DFT results

- tetragonal Be$_2$CuAlS$_4$ (I$\bar{4}$2m): r²SCAN volume per atom 16.3 Å³ per atom
- cubic ScAuGe (F$\bar{4}$3m): r²SCAN volume per atom 20.2 Å³ per atom [experiment: ScAuGe (P63mc): volume 18.34 Å³/atom (diffraction)]
- orthorhombic GaIn$_4$P$_2$As$_3$ (Imm2): HISS volume per atom 25.6 Å³ per atom
- tetragonal TiCoPtGa (I$\bar{4}$m2), P = 4 GPa: HSE volume per atom 13.2 Å³ per atom
- C40 tantalum digermanide (P6$_4$22): optB88-vdW volume per atom 16.8 Å³ per atom [experiment: volume 15.79 Å³/atom (diffraction)]
- trigonal HfZr$_4$WN$_6$ (P3m1): LDA volume per atom 11.2 Å³ per atom
- rhombohedral InGa$_3$Al$_3$P$_7$ (R3m): GFN1-xTB (tight binding) volume per atom 22.4 Å³ per atom
- hexagonal close-packed platinum: GGA-PBEsol volume per atom 15.1 Å³ per atom [experiment: Pt (Fm-3m): volume 15.09 Å³/atom (diffraction)]